First-principles data

- KNa2Bi (space group Fm-3m, No. 225): G0W0 from HSE06, with HSE06's spin-orbit coupling spin-orbit-corrected G0W0 inversion energy (positive for normal, negative for inverted ordering) 0.34 eV, calculated G0W0 gap at the same k-point without SOC 0.95 eV
- β-elemental tin: linear response in LDA max. Stoner factor 0.22
- wurtzite zinc(II) selenide: r2SCAN E_form -0.85 eV/atom [experiment: ZnSe (stilleite, F-43m): formation enthalpy -39.1 kcal/mol (298 K)]
- MgZn2O3 (space group R3m, No. 160), gap: 3.96, wavelength: 222: Independent particles on r2SCAN's bands photon energy at which the absorption coefficient reaches 1 μm⁻¹ 3.97 eV, long-wavelength refractive index (IPA) 1.77
- cubic perovskite SrNbO3 (space group Pm-3m, No. 221): r2SCAN cell volume per atom 13.2 Å³/atom [experiment: SrNbO3 (Pnma): volume 13.07 Å³/atom (diffraction)]
- Mg3ZnO4 (space group I4/mmm): r2SCAN, averaged at 300 K average hole effective mass 0.86 m₀
- ordered Ga0.5Al0.5N (space group P3m1, No. 156): r2SCAN cell volume per atom 10.9 Å³/atom
- wurtzite zinc(II) sulfide: r2SCAN crystal density 4.13 g/cc, energy above the lowest-energy combination of other phases -597 meV atom⁻¹, cohesion energy 3.19 eV/atom [experiment: density 4.09 g/cm³ (wurtzite 2H, X-ray density); ZnS (phase not stated): cohesive energy 143.4 kcal/mol]
- LMP (space group Pnma, No. 62), element: Li: PBEsol with each end's own U, and no V mean voltage for removing all the Li, by PBEsol+U 4.71 V
- beta-Ga2O3 (space group C2/m): r2SCAN crystal density 5.93 g/cc, energy above the lowest-energy combination of other phases -343 meV atom⁻¹, cohesion energy 4.93 eV/atom [experiment: density 5.88 g/cm³ (β, X-ray density), cohesive energy 4.94 eV per atom (heats of formation)]
- Pb3Bi (space group Pm-3m), mu star: 0.09: isotropic Eliashberg theory in PBEsol isotropic Migdal–Eliashberg critical temperature 7.6 K, superconducting pairing gap 1.52 meV [experiment: Pb0.75Bi0.25 (alloy, amorphous): superconducting temperature 6.9 K (film)]
- LiEuH3 (space group Pm-3m): r2SCAN max. atomic moment 6.76 Bohr magnetons, saturation magnetisation μ_0M_s 1.58 T, spin polarization ratio at the Fermi energy (absolute value) 100 %, energy by which FM order is favored over the best competing order 26 meV per magnetic atom